At the r²SCAN level, Al2Mg2CaSr [Imm2] shows a volume of 25.6 Å3/atom.

At the r²SCAN+rVV10 level, Hf2CdSrO6 [Imm2] shows a volume of 13.0 Å3/atom.

At the r²SCAN level, CdCaB2O5 [P1] shows a volume of 11.5 Å3/atom.

At the HSE level, double perovskite MoMgBa2O6 shows a volume of 13.2 Å3/atom.

According to GGA-PBE, IrUGe [Pnma] has a volume of 18.8 Å3/atom.

At the r²SCAN+U level, CoBaSi2O6 [P-42_1m] shows a volume of 14.2 Å3/atom.

According to r²SCAN+U, FeNiKF6 [R-3m] has a volume of 13.7 Å3/atom.

At the r²SCAN level, In6Ni7Ca4 [Im-3m] shows a volume of 18.9 Å3/atom.

At the HSE level, orthorhombic copper germanium selenide shows a volume of 21.9 Å3/atom. When Cu2GeSe3 (Cc) is measured, the volume is 21.48 Å³/atom (293 K, diffraction).

At the HSEsol level, Ba3GeTeS4 [Pnma] shows a volume of 29.8 Å3/atom.

At the GGA-PBE level, LuBaNaCl6 [P-31c] shows a volume of 31.6 Å3/atom.

According to r²SCAN+rVV10, WTa5Te4 [C2/m] (spin-unpolarized) has a volume of 22.4 Å3/atom.

According to r²SCAN, Fe6Mn2C [Fm-3m] has a volume of 11.0 Å3/atom.

At the r²SCAN level, Au2NaKS4 [P4/m] shows a volume of 23.2 Å3/atom.

At the r²SCAN level, CdAu2Tb [Fm-3m] shows a volume of 20.8 Å3/atom.

According to r²SCAN, Hf2Ba7O11 [I4/mmm] has a volume of 18.4 Å3/atom.